With DFT-r2SCAN, we obtain for orthorhombic Ga₂ScN₃ (No. 44) a mean electron effective mass of 0.31 electron masses.

With MS0, we obtain for tetragonal Al₂Ga₂PbBaSe₈ (No. 89) an energy of mixing from PbGaAlSe4 and BaGaAlSe4 in the P4/nbm structure of 4.269 meV/atom.

With DFT-r2SCAN, we obtain for orthorhombic NiIrWV (No. 47) a resistivity at 300 K of 12.8 μΩ cm.

With DFT (LDA), we obtain for orthorhombic SnRhIrMn (No. 47) (fixed MnCoIrSn cell) a density of states within about 0.2 eV of the Fermi level of 0.781 states/eV per atom, a mean Fermi velocity of 3.102 10⁵ m/s, a spin polarisation near the Fermi level of 4.41 % and a largest spin moment on one atom of 3.183 μB.

Calculations on orthorhombic Ga₃AlAsBi₃ (No. 25) (fixed Ga₃AlAsSb₃ cell) with DFT-r2SCAN yield a mean distance to the nearest neighbour of 2.547 Å and a mean distance from the Bi site to its 4 nearest neighbours of 2.664 Å.

Calculations on orthorhombic Na₂GeCl₄ (No. 65) with TM yield a formation energy of -1.47 eV per atom.

Calculations on Pb2MgSSe2 (Imm2) (+1.5% uniaxial strain along [100], other dimensions held) with TM yield an energy relative to the unstrained cell of 1.656 meV/atom and a uniaxial stress, positive in tension of 1.436 GPa.

With DFT-HSE06, we obtain for ScPd4CuGa2 (P4/mmm) (remark: without LO-TO splitting) a highest zone-center phonon frequency of 280 cm⁻¹.

With r2SCAN+rVV10, we obtain for orthorhombic Al₂LuN₃ (No. 44) a mean electron effective mass of 0.48 electron masses.

Calculations on rhombohedral NdNaSe₂ (No. 166) with HSE12 yield a computed band gap of 2.76 eV.

Calculations on Al4P3Sb (R3m) (+2.4% uniaxial strain along [0001]) with DFT-PBEsol yield a density of states within about 0.2 eV of the Fermi level of 0.074 states/eV per atom, an energy relative to the unstrained cell of 5.058 meV/atom and a uniaxial stress, positive in tension of 3.016 GPa.

With DFT-HSE06, we obtain for trigonal Ca₂SrF₆ (No. 162) (+0.8% biaxial strain parallel to (0001)) a lowest optical phonon at the zone centre (negative if imaginary) of 83.13 cm⁻¹.

With DFT-PBEsol, we obtain for Ti5Cu (Cmmm) a lowest optical phonon at the zone centre (negative if imaginary) of -65.91 cm⁻¹.

Calculations on orthorhombic PtSr₂O₄ (No. 74) (fixed Ca₂PtO₄ cell) with HSE12 yield a computed band gap of 3.30 eV.

With optB88-vdW, we obtain for rhombohedral Sn₂Ge₃SiN₈ (No. 160) a computed band gap of 1.54 eV.

Calculations on orthorhombic Pt₅Pr (No. 65) with DFT-PBEsol yield a volume of 17.9 Å³ per atom. In experiments on Pt5Pr (P6/mmm), the volume is 18.10 Å³/atom (diffraction).